ordered ZrSi0.5Ge0.5O4 [No. 82]
functional: rigid-ion Morse (force field)
atomic volume: 10.2 Å3/atom

Cs2SeI4 [No. 139]
functional: optB88-vdW
atomic volume: 51.3 Å3/atom

Na2MgSbH [No. 123]
functional: SCAN
atomic volume: 19.0 Å3/atom

2H-SiC [P63mc]
functional: mBEEF
atomic volume: 10.2 Å3/atom
experimental value: volume 10.34 Å³/atom (diffraction)

In2SnTe [I-42d]
functional: N12
atomic volume: 36.5 Å3/atom

Li3VSe2Te2 [No. 35]
functional: r2SCAN
atomic volume: 32.2 Å3/atom

Zr4RhGe [I422]
functional: r²SCAN+SOC
atomic volume: 19.8 Å3/atom

Pt2InF8 [No. 12], +2% biaxial strain in the (010) plane
functional: r2SCAN
atomic volume: 15.7 Å3/atom